DFT results

Formula & Symmetry & Case & Theory & Remark & Maximum zone-center phonon frequency (no LO-TO splitting) [cm-1] & expt. \\
\hline
Ti$_3$MoCuNi & No. 139 & - & EAM (force field) & without LO-TO splitting & 285 & - \\
TaTiNb$_4$Si$_4$ & No. 83 & - & r2SCAN & without LO-TO splitting & 485 & - \\
ScGeSbTe$_4$ & No. 160 & - & r2SCAN+rVV10 & without LO-TO splitting & 245 & - \\
Zn$_2$Si & No. 225 & (001)-plane biaxial strain: +2% & HSE06 & without LO-TO splitting & 221 & - \\
AlZn3 & R-3m & +3% biaxial strain in the (0001) plane, other dimensions held & PBEsol & without LO-TO splitting & 246 & - \\
SbRh$_3$ & No. 221 & - & HISS & without LO-TO splitting & 256 & - \\
In2TeS4 & C2/m & -2.25% biaxial strain in the (001) plane & r2SCAN+D3(BJ) & without LO-TO splitting & 358 & - \\
ordered ZnS$_{0.6}$Te$_{0.4}$ & No. 5 & uniaxially strained by -3% along [010] & Stillinger-Weber (force field) & without LO-TO splitting & 443 & - \\
Li$_2$CuBi & No. 216 & - & PBEsol & without LO-TO splitting & 332 & - \\
ordered Ba$_{0.5}$Sr$_{0.5}$F & No. 166 & (0001)-plane biaxial strain: +3% & PET-MAD-S 1.6 (machine-learned potential) & without LO-TO splitting & 275 & - \\
MnAu$_2$ & No. 139 & - & MACE-MPA-0 (machine-learned potential) & without LO-TO splitting & 160 & - \\
Ca$_2$LuWO$_6$ & No. 12 & - & r2SCAN & without LO-TO splitting & 795 & - \\
LaPbO$_2$Br & No. 107 & (001)-plane biaxial strain: +1% & r2SCAN & without LO-TO splitting & 423 & - \\
Rb$_3$PTe$_4$ & No. 217 & - & r2SCAN & without LO-TO splitting & 330 & - \\
Cu$_6$Ge$_2$S & No. 189 & - & PBEsol & without LO-TO splitting & 233 & - \\
In$_4$Ga$_3$P$_3$As$_4$ & No. 160 & uniaxially strained by -3% along [0001] & PBEsol & without LO-TO splitting & 366 & - \\
Sn7C & Pm & +3.6% shear strain between [001] and [010] & PBEsol & without LO-TO splitting & 523 & - \\
CaAl2S4 & R-3m & - & PET-OMAD-S+D3(BJ) (machine-learned potential) & without LO-TO splitting & 586 & - \\
Cd$_3$SSe$_2$ & No. 156 & - & PBEsol & without LO-TO splitting & 286 & - \\
TlGa$_3$Al$_2$N$_6$ & No. 156 & - & r2SCAN & without LO-TO splitting & 818 & - \\
La$_2$Fe$_2$Al$_2$C & No. 12 & - & SevenNet-l3i5 (machine-learned potential) & without LO-TO splitting & 818 & - \\
ordered Mg$_{0.75}$Zn$_{0.25}$O & No. 47 & 4 GPa & PBEsol & without LO-TO splitting & 579 & - \\
SrTeO$_4$ & No. 166 & - & PBEsol & without LO-TO splitting & 691 & - \\
quartz (SiO$_2$) & No. 154 & - & PET-OMAD-S (machine-learned potential) & without LO-TO splitting & 1124 & highest zone-centre phonon 1157 cm⁻¹ (1.5 K, infrared reflectivity fit) \\
Sr$_2$ZnSi & No. 38 & - & HSE06 & without LO-TO splitting & 247 & - \\
sudovikovite (PtSe$_2$) & - & - & rVV10 & without LO-TO splitting & 206 & - \\
Ca$_3$AlO & No. 221 & uniaxially strained by -1% along [110] & HSE03 & doubtful: the k-mesh, or the interpolation on it, may be too coarse; without LO-TO splitting & 288 & - \\
ZrSnPt$_3$Se$_{10}$ & No. 156 & - & r2SCAN+D3(BJ) & without LO-TO splitting & 268 & - \\
ordered InAs$_{0.75}$Sb$_{0.25}$ & No. 160 & - & LDA & without LO-TO splitting & 220 & - \\
SrMgYWO6 & Cm & on the lattice of CaMgYWO6 & PBEsol & without LO-TO splitting & 792 & - \\
Rb2CdF2Br2 & I4/mmm & on the lattice of Rb2CdF2Cl2 & WC & without LO-TO splitting & 329 & - \\
Na$_2$ZnSiS$_2$Se$_2$ & No. 42 & - & r2SCAN & without LO-TO splitting & 487 & - \\